First-principles data

| compound | symmetry | case | theory | remark | result | observed |
|---|---|---|---|---|---|---|
| TaNbO4 | No. 12 | - | DFT (r2SCAN) | - | largest eigenvalue of κ_lat (r2SCAN, phonon BTE, T = 300 K) 14.81 W/(m K) | - |
| Ba2Sc2(B2O5)(BO3)2 | No. 15 | - | DFT (r2SCAN) | - | cell volume per atom 12.3 Å³/atom | volume 12.30 Å³/atom (diffraction) |
| SrNb6O16 | Amm2 | - | hybrid DFT (HSE06) | - | calculated direct gap Eg^dir 3.79 eV | - |
| B1 ScS | - | - | r²SCAN, with independent particles | - | Im(ñ) of the film at 365 nm 0.22; n_film(365 nm) 1.75 | - |
| NaLi3(NH2)4 | No. 82 | - | HSE06+D3 | - | calculated direct gap Eg^dir 4.52 eV; density 1.34 g/cm^3; energy above the convex hull of competing phases 4 meV atom⁻¹ | - |
| Ca2Ge2As3P | C2 | (30-1) surface | DFT (r2SCAN) | perhaps lowered by a distortion | surface energy 0.57 J/m^2 | - |
| Ca3Ni4Si4(103) surface | No. 71 | no spin | DFT-PBEsol | - | surface energy 1.24 J/m^2 | - |
| ZrNb2C3 | No. 164 | spin-orbit: if heavy | DFT (r2SCAN) | - | ω_log (r2SCAN, with any SOC correction) 29.0 meV; clean-limit λL (r2SCAN, SOC-corrected where applicable) 48 nm; r2SCAN superconducting coherence length in the clean limit, including any spin-orbit correction 65 nm; superconducting gap variation across the Fermi surface (r2SCAN, SOC-corrected where applicable) 19 %; product λ⟨ω²⟩ of EPC constant and mean square phonon frequency in r2SCAN, with any SOC correction 1235 meV²; clean-limit depairing current density 67.7 MA/cm² | - |
| HgGaSbTe | No. 160 | - | hybrid DFT (HSE06) | - | calculated direct gap Eg^dir 0.22 eV | - |
| cubic double perovskite Ba2ScTaO6 | - | - | DFT (r2SCAN) | - | r2SCAN phonon thermal conductivity κph in the direction of best heat conduction at 300 K 7.53 W/(m K) | - |
| Sc2SiO5 | P-1 | (101) surface | DFT (r2SCAN) | - | surface energy 1.19 J/m^2 | - |
| ScTiO | No. 129 | - | DFT (r2SCAN) | - | cell volume per atom 13.3 Å³/atom | - |
| Ra4Hf3TiO12 | No. 123 | - | G0W0 with spin-orbit coupling | - | calculated Eg 3.42 eV | - |
| Sr3GaN3 | No. 176 | bands: hse06, direction: fastest, kelvin: 300, field: 300, length: 50, mass: 0.5 | ensemble Monte Carlo (on r²SCAN's valleys corrected by HSE06, with an input set by hand) | with an input chosen by hand | electron v_avg from x = 0 to 50 nm under an applied field of 300 kV/cm 1.03 10⁷ cm/s; Monte Carlo electron mobility along the field 75 cm² V⁻¹ s⁻¹ | - |
| NbNiSi | No. 62 | - | DFT (r2SCAN) | - | density 7.43 g/cm^3; energy above the convex hull of competing phases -47 meV atom⁻¹; cohesive energy (E_coh) 6.01 eV atom⁻¹; density of states at the Fermi level 0.61 per eV per atom | - |
| HoNiCu4 | No. 187 | - | DFT-PBEsol | - | formation energy per atom -0.24 eV atom⁻¹ | - |